{"formula": "wurtzite CdSe", "sg": "P6_3mc", "case": "+1% strain along [0001], no Poisson relaxation", "xc": "PBEsol+D3(BJ)", "computed Eg^dir [eV]": 0.743, "expt.": "unstrained CdSe (P63mc): band gap = 1.8 eV (0 K)"}
{"formula": "Mo3Se5S", "case": "isolated sheet", "xc": "GFN1-xTB (tight binding)", "computed Eg^dir [eV]": 1.307}
{"formula": "perovskite-type RbNbO3", "sg": "Amm2", "xc": "hybrid DFT (HSE06)", "computed Eg^dir [eV]": 4.348}
{"formula": "ordered Na0.5Li0.5S", "sg": "P6_3/mmc", "case": "(0001) in-plane biaxial strain of +0.75%", "xc": "DFT-PBE", "computed Eg^dir [eV]": 0.938}
{"formula": "TlAlZr2O6", "sg": "Amm2", "xc": "HSE06@PBE", "computed Eg^dir [eV]": 4.098}
{"formula": "YLu3Ni4Sb4", "sg": "P-43m", "case": "at a pressure of 6 GPa", "xc": "HSE03", "computed Eg^dir [eV]": 0.285}
{"formula": "ZrS2", "case": "sheet, +1% uniaxial strain along a shortest lattice vector", "xc": "r2SCAN+rVV10", "computed Eg^dir [eV]": 1.963}
{"formula": "ordered In0.5Ga0.5N", "sg": "P3m1", "case": "(0001) in-plane biaxial strain of +1%", "xc": "DFT-PBEsol", "computed Eg^dir [eV]": 0.301, "expt.": "In0.5Ga0.5N (alloy, wurtzite, P63mc): band gap = 1.75 eV (film, 295 K, optical absorption)"}
{"formula": "Ba2SnTiO6", "sg": "P4/mmm", "xc": "DFT-PBE", "computed Eg^dir [eV]": 2.570}
{"formula": "4H-SiC", "sg": "P63mc", "case": "-1% biaxial strain in the (10-10) plane", "xc": "HSE06@PBE", "computed Eg^dir [eV]": 4.390, "expt.": "unstrained SiC (cubic, F-43m): smallest direct gap = 6.0 eV (300 K)"}
{"formula": "CaB2PtO6", "sg": "R-3", "xc": "HSE06@PBE", "computed Eg^dir [eV]": 4.051}
{"formula": "GeSi5C6", "sg": "P31m", "case": "+0.5% biaxial strain in the (10-10) plane", "xc": "GW (G0W0@PBE)", "computed Eg^dir [eV]": 3.127}
{"formula": "ordered W0.5Mo0.5O2", "sg": "P-6m2", "xc": "HSE06@PBE", "computed Eg^dir [eV]": 2.059}
{"formula": "SiC7", "sg": "P-43m", "case": "under biaxial strain of +2% in the (001) plane, other dimensions fixed", "xc": "mBJ", "computed Eg^dir [eV]": 3.476}
{"formula": "tetragonal Cu2S", "case": "uniaxial strain ε = +0.5% along [110]", "xc": "r2SCAN+D3(BJ)-ATM", "computed Eg^dir [eV]": 1.172, "expt.": "Cu2S (γ (chalcocite), P21/c): smallest direct gap = 1.83 eV (film, 300 K, transmission and reflection)"}
{"formula": "CdPbSSe", "sg": "R3m", "case": "under biaxial strain of +1.6% in the (0001) plane, other dimensions fixed", "xc": "hybrid DFT (HSE06)", "computed Eg^dir [eV]": 1.363}